First-principles data

NdB4 (neodymium tetraboride) [P4/mbm]; optB88-vdW; mean atomic volume: 10.8 Å3/atom; vs expt.: volume 10.56 Å³/atom (diffraction)